First-principles data

| Compound | Symmetry | Case | Theory | Result | experiment |
|---|---|---|---|---|---|
| CsCl-type CsBr | Pm-3m | - | LDA | electron effective mass m* 0.30 m₀ | - |
| cotunnite-type CaH2 | - | - | GGA-PBEsol | V/N 11.4 Å^3/atom | volume = 11.98 Å³/atom (diffraction) |
| GaAl3PAs3 | R3m | -2% biaxial strain in the (0001) plane | GGA-PBE | perpendicular strain ε⊥ along the (0001) normal 0.987 % | - |
| orthorhombic Zn3S2Se | Imm2 | - | revPBE | theoretical energy gap 1.82 eV | - |